Computed values

Crystal & Symmetry & System & Theory & Result & measured \\
\hline
GaMg$_{2}$AgS$_{4}$ (110) & #31 & slab: large & the study of adsorption in HSE06+D4 (starting from r2SCAN's structures) & HSE06-D4 adsorption energy of CO -0.62 eV & - \\
Ag2MgGaF7 & Imma & - & r2SCAN & modulus of rigidity 31 GPa; elastic modulus 82 GPa & - \\
WV$_{7}$Sc$_{8}$O$_{32}$ (010) & #1 & - & r2SCAN & surface energy per unit area 0.5 J m⁻² & - \\
MoAl$_{16}$Ga$_{8}$In$_{7}$O$_{48}$ & #5 & - & r2SCAN & density 4.77 g/cm³; energy relative to competing phases 117 meV/atom; cohesion energy 5.51 eV atom⁻¹ & - \\
Ta$_{6}$BaO$_{16}$ & #8 & - & r2SCAN & volume per atom 13 A^3/atom & - \\
CsCl-type ZnSc & - & - & r2SCAN+rVV10 & ΔE$_{f}$ -0.4 eV atom⁻¹ & formation enthalpy = -83 kJ/mol (298 K, high-temperature direct synthesis calorimetry) \\
Y2NiIn2Sn4 & Cmmm & - & r2SCAN & incompressibility 67 GPa & - \\
potassium metatitanate (K$_{2}$TiO$_{3}$) & #63 & (101) surface plane & r2SCAN & surface energy per unit area 0.6 J m⁻² & - \\
BiNiHf (001) & #51 & - & BEEF-vdW, on RPBE's structures & energy of adsorption E$_{ad}$ of hydrogen at the BEEF-vdW level 0.54 eV; energy of adsorption E$_{ad}$ of chlorine at the BEEF-vdW level 0.02 eV; ΔE_H* − ΔE_Cl* from BEEF-vdW 0.53 eV & - \\
Al$_{3}$Pd$_{5}$ (001) & #139 & - & r2SCAN & surface energy per unit area 1.5 J m⁻² & - \\
orthorhombic cobalt ditelluride & #58 & - & r2SCAN & theoretical electronic band gap 0.0 eV & band gap = 0 eV (a metal, no gap) \\
PtCuLa$_{4}$Ba$_{2}$O$_{10}$ & #65 & - & HSE06 & theoretical electronic band gap 3.3 eV & - \\